First-principles data

## Au3KCsAs2 (space group P-3m1)
r²SCAN+rVV10 results
shear modulus: 6.2 GPa
Young's modulus: 17 GPa

## ZnLa3 (space group Pm-3m), (111) facet
r²SCAN results
work function: 3.0 eV

## Nb4Co2O13 (space group C2/m)
PET-OMAD, quasi-harmonic to first order (on a structure that the potential relaxed and DFT didn't) results
mean linear thermal expansion at 300 K by a learned potential: 1.2 10⁻⁶/K
mean linear thermal expansion from 300 to 1000 K by a learned potential: 2.5 10⁻⁶/K
mean Grüneisen parameter at 300 K by a learned potential: 0.25

## Nb2AgC (space group P63/mmc)
r²SCAN results
volume: 15 Å³ per atom

## AgRbF3 (space group I4/mcm)
a test of r²SCAN's magnetic order (no splitting calculated) results
mean altermagnetic splitting in HSE06: 0.000 eV

## cesium hexafluorozirconate (space group P-3m1)
r²SCAN results
formation energy: -3.7 eV per atom

## UYbCe2O6 (space group P2_1/c)
r²SCAN+U results
density: 8.42 g/cm³
energy above competing phases: 64 meV/atom

## CsHgBi (space group I-4m2), no spin
GGA-PBE results
formation energy: -0.3 eV per atom

## TiCoF6 (space group R-3)
r²SCAN results
largest atomic moment: 2.62 μB
magnetisation: 0.00 T
lead of parallel spins over the best other order: -3 meV per magnetic atom

## GdS2 (space group P21/c)
r²SCAN results
formation energy: -2.0 eV per atom

## Na2CuBe3P3 (space group R3m)
GGA-PBEsol results
volume: 16 Å³ per atom

## NbEuLi4N4 (space group P2/m)
r²SCAN results
formation energy: -0.9 eV per atom

## AgK5As2 (space group P6_3/mmc)
HSE results
calculated band gap: 1.0 eV

## Nd2Zr2O7 (space group Fd-3m)
r²SCAN results
remark: 4f moments left out
magnetic moment: 0.0 μB per atom

## LaB2N3 (space group P2_1)
r²SCAN results
magnetic moment: 0.0 μB per atom

## CdBiO2I (space group Cmcm)
HSE results
calculated band gap: 2.4 eV
experiment: CdBiO2I (alloy, I4/mmm): band gap = 2.52 eV (nanostructure, optical absorption edge)

## tavorite iron fluorosulfate (space group C2/c)
r²SCAN results
volume: 12 Å³ per atom

## TiCu2Te3 (space group Imm2)
r²SCAN results
magnetic moment: 0.0 μB per atom

## CuBiTeBr2 (space group R3m)
HSEsol results
formation energy: -0.5 eV per atom

## NbSiP (space group P4/nmm)
GGA-PBE results
magnetic moment: 0.0 μB per atom

## Ru3Pa2Si (space group R-3m)
GGA-PBEsol results
formation energy: -0.7 eV per atom

## Pb2TlKS3 (space group Cc)
HSE results
calculated least direct gap: 1.91 eV

## Li4RaBaTe4 (space group Cmmm)
HSEsol results
calculated least direct gap: 1.98 eV
density: 5.33 g/cm³

## CdEuPH (space group R-3m)
r²SCAN results
magnetic moment: 1.8 μB per atom

## Cs3NiO4 (space group I-42m)
r²SCAN results
magnetic moment: 0.0 μB per atom

## UBN (space group Cmcm)
GGA-PBE results
formation energy: -1.1 eV per atom

## G-phase Ni16Cr6Si7
r²SCAN results
largest atomic moment: 3.31 μB
magnetisation: 0.29 T
size of the spin polarisation at Fermi level: 14 %
lead of parallel spins over the best other order: -212 meV per magnetic atom

## Sc5As3P (space group P4/nmm)
r²SCAN results
formation energy: -1.4 eV per atom

## Li3Fe(O2)3 (space group R-3)
r²SCAN+U results
formation energy: -1.3 eV per atom

## lithium boron nitride (space group C2/c)
r²SCAN results
volume: 9 Å³ per atom
experiment: Li3BN2 (P42/mnm): volume = 9.45 Å³/atom (diffraction)

## Pd3H2 (space group P-3m1)
GGA-PBEsol results
formation energy: -0.1 eV per atom

## FeTi3S6 (space group P-31c)
r²SCAN results
volume: 18 Å³ per atom